Simulation summary

[r2SCAN] Ag9AuSn4 (No. 1), far configuration: a-axis lattice constant = 7.270 angstrom, b-axis length = 9.282 angstrom, lattice parameter c = 9.305 angstrom, minimum Au–Au separation = 5.027 angstrom
[r2SCAN] Sr3Al2Si2 (Immm): DOS near EF (about ±0.2 eV) = 0.264 states/eV per atom
[PBEsol] In5Al2As7 (No. 119), neutral As-on-In antisite defect (As_In) (site 1 of 3), supercell size: 28 atoms, reference: pure elements: formation energy = 1.63 eV
[HSE06] TiV5Sn2 (No. 115), neutral Sn monovacancy (v_Sn), supercell size: 32 atoms, reference: pure elements (remark: doubtful: it includes the strain energy of another functional's geometry): formation energy = 3.42 eV
[rigid-ion Morse (force field)] strontium orthosilicate (No. 70): GH = 26.70 GPa, Young's modulus (Voigt–Reuss–Hill average) = 71.11 GPa, maximum zone-centre phonon frequency ω_max of the modelled cell = 885.1 cm^-1, Poisson's ratio (Voigt–Reuss–Hill average) = 0.332, polycrystalline longitudinal elastic wave velocity vl = 5.113 km s⁻¹, polycrystalline transverse sound velocity = 2.565 km s⁻¹
[PBEsol] Rb2AgCoCl6 (P-3m1), (10-10) surface, 5.9 Å film: ionisation energy = 4.70 eV
[r2SCAN+rVV10] NiAg2Cu4 (No. 107), (100) surface plane, film thickness 4.1 Å (remark: doubtful: the cells may differ in a second way, such as a distortion that only some of them made, so their differences needn't come from the stated change): E_surf = 1.88 J m-2
[r2SCAN+rVV10] Al4Zr2C5 (No. 12): DOS near EF (about ±0.4 eV) = 0.154 states/eV per atom
[PBEsol] AgZnInTe3 (No. 8), (010) surface plane, film thickness 8.9 Å: E_surf = 0.28 J m-2
[WC] SrSnS2 (No. 31), (010) surface plane, film thickness 11.8 Å: E_surf = 0.44 J m-2
[HSE06@PBE] barium stannate (No. 123), neutral O monovacancy (V_O) (site 2 of 2), biaxially strained by -3% in the (001) plane, cell of 30 atoms: calculated max. energy gap near EF = 2.518 eV, calculated highest occupied to lowest unoccupied eigenvalue gap = 2.518 eV; vs experimental value: undoped BaSnO3 (Pm-3m): band gap 3.15 eV (powder, diffuse reflectance)
[r2SCAN+rVV10] Y8SbTe4Se3 (R-3m), neutral C interstitial, 32-atom cell, from the pure elements (remark: doubtful: it includes the strain energy of another functional's geometry): formation energy = 1.67 eV